Simulation summary

Formula & Space group & System & Method & Mean atomic volume [Å³/atom] & experimental value \\
\hline
Ga8N5P3 & P3m1 & - & GGA-PBE & 14.9 & - \\
Na$_2$YBiSb & P4/nmm, tetragonal & - & PET-OMat-S (machine-learned potential) & 29.9 & - \\
ordered GeS$_{0.5}$Se$_{1.5}$ & C2, monoclinic & (100) biaxial strain, ε = +2% & GGA-PBE & 29.2 & - \\
VWSi$_4$ & C2/m, monoclinic & +3% [010] uniaxial strain & LAK & 13.3 & - \\
ordered Ge$_{0.5}$Si$_{0.5}$O$_2$ & Cmmm, orthorhombic & - & WC & 8.6 & - \\
Na$_2$BiVO$_6$ & R3, rhombohedral & - & MACE-MPA-0 (machine-learned potential) & 12.5 & - \\
Mg3ScAg4 & Im-3m & - & GGA-PBE & 19.1 & - \\
ordered InTe$_{0.5}$S$_{0.5}$ & Fmmm, orthorhombic & - & r²SCAN & 30.2 & - \\
ZnGeN$_2$ (zinc germanium nitride) & P3m1, trigonal & - & SevenNet-l3i5 (machine-learned potential) & 12.0 & ZnGeN2 (Pna21): volume = 11.40 Å³/atom (diffraction) \\
Ca$_2$AlTaO$_6$ & P4/mmm, tetragonal & - & MACE-MPA-0 (machine-learned potential) & 11.9 & - \\
In$_2$GaAs$_3$ & I$\bar{4}$m2, tetragonal & - & PET-OMat-S (machine-learned potential) & 27.7 & - \\
PbSnSeTe & P4/mmm & +1.5% biaxial strain in the (001) plane & SCAN & 31.7 & - \\